Calculated properties

crystal; space group; case; method; volume [Å3/atom]; observed
Al2ZrN2 (aluminum zirconium nitride); R-3m; -; HSE06+D3(BJ); 11.1; -
zirconium monosilicide (ZrSi); Fm-3m; -; MS2; 19.5; ZrSi (Cmcm): volume = 17.49 Å³/atom (diffraction)
In2Ga3AlAs6; Pmm2; -; PET-MAD-S 1.6 (machine-learned potential); 24.6; -
CaThBr6 (calcium thorium bromide); C2/m; -; PET-MAD-S 1.6+D3(BJ) (machine-learned potential); 35.6; -
La2AsTe; R-3m; under biaxial strain of -1% in the (11-20) plane; DFT (LDA); 29.8; -
YRhAl5 intermetallic; P4/mmm; -; BLYP; 19.0; -
CaF2; Pnnm; -; DFT-PBEsol; 15.7; CaF2 (Fm-3m): volume = 13.59 Å³/atom (298 K, diffraction)
Sc2HfZrTi4Sb4; Amm2; -; PET-OMat-S (machine-learned potential); 20.8; -